| Formula | Symmetry | System | Functional | Remark | Result | measured |
|---|---|---|---|---|---|---|
| MgSrSi | P4/nmm | - | vdW-DF-cx | - | calculated density 3.05 g cm⁻³; decomposition energy (negative if stable) -56 meV atom⁻¹; DOS at the Fermi level 0.06 per eV per atom | - |
| Pt3Ir3TaTi | R-3m | - | PBEsol | - | calculated density 19.63 g cm⁻³; decomposition energy (negative if stable) 49 meV atom⁻¹; DOS at the Fermi level 0.49 per eV per atom | - |
| MgBa2Te3(001) surface | Pnma | - | r2SCAN+rVV10 | from the mean of two faces 0.8 eV apart | semilocal IP 4.84 eV; semilocal electron affinity χ = E_vac − E_C 2.97 eV | - |
| PtMgPr | P-62m | - | r²SCAN | - | calculated density 8.68 g cm⁻³; decomposition energy (negative if stable) -45 meV atom⁻¹; DOS at the Fermi level 0.79 per eV per atom | - |
| Zr10As11 | P-6m2 | - | r²SCAN | - | area-averaged γ of the equilibrium crystal shape (ECS) 0.45 J/m2; largest {hkl} Wulff area fraction 73 %; flatness of the Wulff polyhedron 5.05; degree of elongation of the equilibrium particle shape 1; sphericity (Wulff construction) 0.60; E_f of a 5 nm nanoparticle -1.107 eV/atom | - |
| Sr2AlO3I | P4/nmm | - | r2SCAN+rVV10 | - | average volume per atom 17.5 Å³ per atom | - |
| Sn2ZnCa2O7 | Cmc21 | - | r2SCAN+rVV10 | - | shear elastic modulus 68 GPa; modulus of elasticity 177 GPa | - |
| Tc4Mo18Nb3S47 | P31m | - | r2SCAN+rVV10 | - | enthalpy of formation -0.96 eV/atom | - |
| Pd6Y2B | R-3m | - | r²SCAN | - | enthalpy of formation -0.85 eV/atom | - |
| ZnMgSr2Sb2F2 | P-4m2 | - | r²SCAN | - | net spin moment 0.00 μB per atom | - |
| V4Os | P42/mmc | - | r²SCAN | - | calculated density 9.72 g cm⁻³; decomposition energy (negative if stable) 64 meV atom⁻¹; atomisation energy per atom 5.66 eV/atom; DOS at the Fermi level 0.84 per eV per atom | - |
| AlCuGeSiP4 | Pc | - | r²SCAN | - | calculated density 3.45 g cm⁻³; decomposition energy (negative if stable) 12 meV atom⁻¹; atomisation energy per atom 4.04 eV/atom | - |
| Mg2TeS | I-42d | substitutional phosphorus on the sulfur site | the study of a defect (r2SCAN, against HSE06's band edges) | - | E_form (mid-gap Fermi level, growth conditions favoring the defect) 0.83 eV | - |
| GeSeS | C2/c | scheme: MBD-FI, parts: layers | HSE06 without dispersion (on r2SCAN+D4's structures) | - | exfoliation energy E_exf at the HSE06 level with no vdW term -0.7 meV/Å² | - |
| Sn4Se7 | R-3 | - | r2SCAN+rVV10 | - | average volume per atom 26.9 Å³ per atom | - |
| BeTe | P63mc | interstitial H | r2SCAN, against HSE06's band edges | - | donor ionization energy ΔE_D from the conduction band edge 2.14 eV; depth ΔE of the deepest defect level from the closer of E_c and E_v 0.76 eV; acceptor ionization energy 0.76 eV; defect formation energy of interstitial hydrogen in the +1 charge state for E_F at the top of the valence band 1.63 eV | - |
| La2Ba3Sb3 | P63/mcm | - | r²SCAN | - | enthalpy of formation -1.14 eV/atom | - |
| ZnCdS2 | P-4m2 | - | HSE06 | - | enthalpy of formation -0.86 eV/atom | - |
| pyrochlore gadolinium titanate | - | - | HSE06 | - | enthalpy of formation -3.44 eV/atom | formation enthalpy -3823 kJ/mol, or -3.602 eV/atom (high-temperature oxide melt solution calorimetry) |
| delafossite CuYO2 | R-3m | - | r²SCAN | - | enthalpy of formation -2.60 eV/atom | - |
| TaLiO2 | P63/mmc | neutral missing tantalum atom, Ta-rich growth conditions | r²SCAN | - | defect formation enthalpy ΔH_f 2.87 eV | - |
| V5S8 (pentavanadium octasulfide) | C2/m | (11-1) facet | r²SCAN | on (11−1), next to S and V | r2SCAN activation energy for H2 dissociation from the gas phase 0.92 eV; r2SCAN energy of H2 fragments coadsorbed on neighboring sites 0.73 eV; E_TS(H2 dissociation, r²SCAN) 0.92 eV | - |
| Y2O2(CO3) | C2/c | - | r²SCAN | - | B_0 141 GPa | - |
| Au2ThCsSb2 | P63/mmc | - | r²SCAN | - | calculated band-gap energy 0.00 eV | - |